formula, space group, measured, functional, V/N [Å3/atom]
F8SrY2, C2/m, -, r2SCAN, 13
CoF9V2, P-3m1, -, r2SCAN, 14
Lu6Ni2Sn, Immm, volume = 22.88 Å³/atom (diffraction), PBEsol, 23
calcium indate, Fd-3m, -, r2SCAN+rVV10, 14
Mn2O6PSb, Pnma, -, r2SCAN+U, 13
MgO4V2, I4_1/a, MgO4V2 (Fd-3m): volume = 10.66 Å³/atom (diffraction), r2SCAN+U, 11
Sr2CaMoO6, P21/c, volume = 13.79 Å³/atom (diffraction), r2SCAN, 14
AlCuHg2S4, I-4, -, r2SCAN, 22
α-calcium nitride, -, -, r2SCAN, 19
Ca5O6V, C2/m, -, HSE06, 13
AuRh3Zn4, Pmmm, -, r2SCAN, 14
LiO6RuSr3, R-3c, -, r2SCAN, 14
AuNiSn, Pnma, -, r2SCAN, 18
Mo3N4Ti, Pm-3m, -, r2SCAN, 10
Mg3SSe2, P-3m1, -, r2SCAN+rVV10, 19
BaFe4O7Sr, Cc, -, r2SCAN+U, 15